| crystal | space group | case | method | calculated Eg^dir [eV] | measured |
|---|---|---|---|---|---|
| beta-silicon carbide(110) surface | - | 6.2 Å layer with hydrogen surface passivation | PBE | 2.502 | bulk SiC (3C, F-43m): smallest direct gap 5.8 eV (X5v-X1c critical point transition, assigned with band calculation, reflectivity) |
| rhombohedral BeGeAs₂(112̄0) surface | R3m | film 3.9 angstroms in thickness | PBEsol | 1.363 | - |
| wurtzite gallium nitride(101̄0) surface | - | film 5.6 angstroms in thickness | PBEsol | 1.912 | bulk GaN (2H, P63mc): band gap 3.4 eV |
| Janus SnSSe | P3m1 | sheet, 1 layer | HSE06@PBE | 2.109 | - |
| anatase hafnium oxide | - | - | r²SCAN | 5.308 | HfO2 (phase not stated): smallest direct gap 5.9 eV |
| CsI | Fm-3m | (110) surface, 8.1 Å film | LDA | 3.124 | bulk CsI (Pm-3m): band gap 6.2 eV |
| tetragonal barium zirconate(100) surface | I4/mcm | film 11.9 angstroms in thickness | PBE0@PBE | 6.159 | bulk BaZrO3 (cubic perovskite, Pm-3m): smallest direct gap 5.3 eV (Γ-Γ) |
| trigonal Cd₃S₂Se(112̄0) surface | P3m1 | film 6.4 angstroms in thickness | LDA | 1.531 | - |
| trigonal magnesium phosphide(112̄0) surface | P3̄m1 | film 6.2 angstroms in thickness | PBE0@PBE | 1.988 | bulk Mg3P2 (Ia-3): band gap 1.6 eV (approximate value) |
| monoclinic MoW₂S₃Se₃ | Cm | atomically thin sheet, thickness of 2 layers | PBE+D3(BJ) | 1.415 | - |
| beta-AlGaO₃(100) surface | - | film 17.7 angstroms in thickness | GLLB-SC | 5.684 | AlGaO3 (alloy, R-3c): band gap 6.45 eV (film, XPS energy-loss onset) |
| rhombohedral Sc₂CSe | R3m | - | PBEsol | 0.714 | - |
| Ga4PAs3 | Cm | (010) surface, 10.1 Å film | HSE06@PBE | 1.608 | Ga4PAs3 (alloy, F-43m): band gap 1.72 eV (film, photoluminescence) |
| trigonal GaInNAs(112̄0) surface | P3m1 | film 7.4 angstroms in thickness | PBE | 0.540 | - |
| rhombohedral PbBrI | R3m | - | HSE06@PBE | 3.111 | - |
| monoclinic magnesium metasilicate(100) surface | C2/m | film 15.6 angstroms in thickness | HSE06@PBE | 4.955 | bulk MgSiO3 (enstatite, Pbca): band gap 8.8 eV (300 K, normal-incidence specular reflectance) |